DFT results

## ScNb3O6 (R-3)
PBE results
formation enthalpy: -2.64 eV atom⁻¹

## triclinic Ca3BeTiN4 (P-1, no. 2)
r2SCAN results
formation enthalpy: -1.31 eV atom⁻¹

## triclinic C6S8 (P-1, no. 2)
r2SCAN+D4 results
formation enthalpy: 0.35 eV atom⁻¹

## La2InTe4 (I-42d)
r2SCAN+rVV10 results
formation enthalpy: -1.36 eV atom⁻¹

## rhombohedral Lu2Ni12Si5 (R-3m, no. 166)
r2SCAN results
formation enthalpy: -0.46 eV atom⁻¹

## tetragonal Ca13Ni2Pb2 (I4/mmm, no. 139)
r2SCAN results
formation enthalpy: -0.18 eV atom⁻¹

## Rb7CuF9 (C2/m)
r2SCAN results
formation enthalpy: -2.69 eV atom⁻¹

## orthorhombic KFeO2 (Pna21, no. 33)
PBE+U results
formation enthalpy: -1.79 eV atom⁻¹
measured: KFeO2 (Pbca): formation enthalpy -1.79 eV/atom (298 K, thermochemical tables)